Simulation summary

Within r²SCAN+U, PaPu4O10 in I4/m is found to have an average volume per atom of 13.3 Å³ per atom.

Within r2SCAN, Sc3Al3C2O5 in P6_3/mmc is found to have an average volume per atom of 11.1 Å³ per atom.

BaSrYCu4O8 in Amm2 was studied in r2SCAN, where its average volume per atom equals 13.1 Å³ per atom.

Within r²SCAN+rVV10, Mg6InBi5 in P-1 is found to have an average volume per atom of 27.1 Å³ per atom.

Al in R-3m was studied in r2SCAN, where its average volume per atom equals 16.0 Å³ per atom. In the lab, Al (Fm-3m) shows a volume of 16.60 Å³/atom (diffraction).

Within r²SCAN+rVV10, Y4N2Te3 in C2/m is found to have an average volume per atom of 26.0 Å³ per atom.

La8Sb3AsTe4 in R-3m was studied in r²SCAN+rVV10, where its average volume per atom equals 33.6 Å³ per atom.

YFe2Al10 in Cmcm was studied in r2SCAN, where its average volume per atom equals 15.3 Å³ per atom.

Y2PdPt4Si3 in P-4m2 was studied in r2SCAN, where its average volume per atom equals 17.6 Å³ per atom.

LiSbSeS in Cc was studied in r2SCAN, where its average volume per atom equals 23.4 Å³ per atom.

YPd4As2 in Cmmm was studied in r2SCAN, where its average volume per atom equals 17.5 Å³ per atom.

La2MgMnSe5 in Cmc2_1 was studied in r2SCAN, where its average volume per atom equals 24.8 Å³ per atom.

Within r2SCAN, FeRhS4 in P2_1/c is found to have an average volume per atom of 14.3 Å³ per atom.

Heusler Co2HfSn was studied in r2SCAN, where its average volume per atom equals 15.1 Å³ per atom. As measured, Co2HfSn (Fm-3m) has a volume of 15.03 Å³/atom (diffraction).

Within r2SCAN, IrAu5Zn6 in C2/m is found to have an average volume per atom of 15.3 Å³ per atom.

Within r²SCAN+rVV10, NaTlB2Br8 in R-3 is found to have an average volume per atom of 27.3 Å³ per atom.